[PBEsol+D3(BJ)] vacancy-ordered double perovskite Cs2SnCl6 (Fm-3m): theoretical direct band gap = 2.572 eV [experiment: optical gap 3.97 eV (cubic vacancy-ordered double perovskite, powder, UV-visible reflectance/absorption)]
[HSE06@PBE] WMoO6 (Pmm2), -0.75% uniaxial strain along [001]: theoretical direct band gap = 2.203 eV
[PBE0@PBE] InGa3TeSe3 (P3m1), -2.4% biaxial strain in the (0001) plane: theoretical direct band gap = 2.180 eV
[GGA-PBEsol] HfSiO4 (C2/c): theoretical direct band gap = 4.329 eV